First-principles data

We ran DFT-r2SCAN on Co<sub>5</sub>AlTa<sub>2</sub> (C222) ([100] axis strained uniaxially by +1.2%) and found that its net moment is 0.48 μB/atom.

When GaAu<sub>2</sub>Zr (Fm-3m) is calculated with rev-vdW-DF2, the density of states within about 0.2 eV of the Fermi level is 0.388 states/eV per atom.

We ran DFT-PBEsol on ordered LiTlS<sub>0.5</sub>Te<sub>1.5</sub> (C2) (remark: without LO-TO splitting) and found that its top optical phonon is 392 cm-1.

When Mg3TiRh4 (P4/mmm) is calculated with PET-OMat-S (machine-learned potential), the bulk modulus is 133 GPa.

We ran DFT-PBEsol on ordered GaP<sub>0.5</sub>As<sub>0.5</sub> (P3m1) ((0001)-plane biaxial strain: +0.5%) and found that its energy relative to the unstrained cell is 0.416 meV/atom and its mean in-plane stress, positive in tension is 0.894 GPa.

We ran PET-MAD-S 1.6 (machine-learned potential) on Zr<sub>4</sub>CN<sub>3</sub> (R-3m) and found that its volume is 12.4 Å³/atom.

We ran WC on AlCo<sub>2</sub>Mn (Fm-3m) and found that its net moment is 1.01 μB/atom. Experiment gives it a saturation moment per atom of 0.99 μB (polycrystal, 5 K, SQUID magnetometry).

We ran DFT-r2SCAN on In<sub>2</sub>B<sub>2</sub>AsBi<sub>3</sub> (C2) and found that its density of states within about 0.2 eV of the Fermi level is 0.025 states/eV per atom.

When ordered In<sub>0.5</sub>Al<sub>0.5</sub>P<sub>0.25</sub>As<sub>0.75</sub> (P-4m2) ((110)-plane biaxial strain: -1%) is calculated with DFT-HSE06, the calculated band gap is 1.68 eV.

When Au<sub>2</sub>HfCa (P4/mmm) is calculated with AM05, the density of states within about 0.2 eV of the Fermi level is 0.825 states/eV per atom and the mean Fermi velocity is 3.745 10⁵ m/s.

We ran HLE17 on PbCdF<sub>6</sub> (R-3) and found that its calculated smallest direct gap is 3.530 eV.

When Pd<sub>2</sub>B (C2/m) (lattice parameters set to Ni<sub>2</sub>B values) is calculated with DFT-r2SCAN, the density of states within about 0.2 eV of the Fermi level is 0.216 states/eV per atom, the Drude plasma energy (mean over directions) is 6.434 eV and the resistivity times mean free path, ρλ (mean over directions) is 10.09 10⁻¹⁶ Ω m².

When chromium disilicide (CrSi<sub>2</sub>) (Fddd) ((001)-plane biaxial strain: +3%) is calculated with revM06, the calculated band gap is 2.18 eV. Experiment gives unstrained CrSi2 (C40, P6222) a band gap of 0.35 eV (thermal gap, resistivity and Hall effect).

When SrBa<sub>3</sub>SbBr<sub>5</sub> (Imm2) is calculated with PET-OMat-S+D3(BJ) (machine-learned potential), the elastic Debye temperature is 154.9 K.

When ordered In<sub>0.25</sub>Ga<sub>0.75</sub>P<sub>0.75</sub>As<sub>0.25</sub> (R3m) (-1.5% (0001) biaxial strain, out-of-plane dimension fixed) is calculated with DFT-HSE06, the calculated band gap is 1.26 eV.

When TiSiC<sub>2</sub> (R3m) ([0001] axis strained uniaxially by +1%) is calculated with sX-LDA, the calculated smallest direct gap is 1.899 eV.

When alpha-arsenic tritelluride (C2/m) ([001] axis strained uniaxially by -4.5%) is calculated with SevenNet-l3i5+D3(BJ) (machine-learned potential), the energy relative to the unstrained cell is 2.686 meV/atom and the uniaxial stress, positive in tension is -0.721 GPa.

When Ga<sub>2</sub>Cu<sub>4</sub>PtNi<sub>5</sub> (C2/m) is calculated with BEEF-vdW, the density of states within about 0.4 eV of the Fermi level is 0.735 states/eV per atom and the energy of mixing from Ni3Cu2Ga and Pt3Cu2Ga in the Cmmm structure is 17.72 meV/atom.

We ran r²SCAN+rVV10 on AlNb<sub>2</sub>N (P6<sub>3</sub>/mmc) and found that its volume is 14.1 Å³/atom.

We ran DFT-r2SCAN on NiLa (P2<sub>1</sub>/m) and found that its density of states within about 0.4 eV of the Fermi level is 0.809 states/eV per atom.

When TaNb2Mo5 (I4/mmm) (-0.5% biaxial strain in the (001) plane) is calculated with PET-OMat-S (machine-learned potential), the volume is 16.5 Å³/atom.

When In<sub>3</sub>Os (P4<sub>2</sub>/mnm) is calculated with DFT-PBEsol, the volume is 22.3 Å³/atom.

When platinum diselenide (PtSe<sub>2</sub>) (R-3m) (at a pressure of 0.5 GPa) is calculated with r²SCAN+D3(BJ), the change in volume is -1.363 %.

When ordered Hg<sub>0.8</sub>Mg<sub>0.2</sub>S<sub>0.8</sub>Se<sub>0.2</sub> (R3m) is calculated with mBEEF, the energy of formation is -0.42 eV/atom.